When Ruddlesden-Popper Sr2TiO4 [I4/mmm] is calculated with r²SCAN+rVV10 (remark: the highest polar mode's), the ω_TO(Γ) is 558 1/cm.

When TaCl5 [C2/m] is calculated with revPBE (remark: it relaxed far from the starting structure), the heat of formation is -1.36 eV per atom. Experiment gives it a formation enthalpy of -859 kJ/mol (monoclinic, 298 K).

When wolframite-type MgWO4 [P2/c] is calculated with r²SCANh, the mean atomic volume is 10.8 Å³/atom. In experiments on MgWO4 (P2/c), the volume is 10.98 Å³/atom (diffraction).

When BaSm2CuO5 [Pnma, orthorhombic] is calculated with r²SCAN0 (remark: 4f levels left out), the theoretical band gap is 5.19 eV.

We ran DFT-r2SCAN on Pb3Bi2S6 [Cmcm] and found that its isotropic modulus of rigidity is 18.2 GPa, its orientation-averaged Young's modulus is 48.4 GPa, its Poisson's ratio (polycrystalline average) is 0.331, its elastic constant C11 is 90.4 GPa, its elastic constant C12 is 34.4 GPa and its elastic constant C13 is 26.3 GPa.

When monoclinic CuF2 is calculated with DFT-PBEsol, the heat of formation is -1.48 eV per atom. Measurements on it find a formation enthalpy of -544 kJ/mol (298 K, thermochemical tables).

When NaInO2 [R-3m, rhombohedral] is calculated with DFT-r2SCAN, the mean atomic volume is 12.4 Å³/atom.

When layered perovskite Sr2RuO4 is calculated with HSEsol, the mean atomic volume is 13.2 Å³/atom. As measured, it has a volume of 13.60 Å³/atom (diffraction).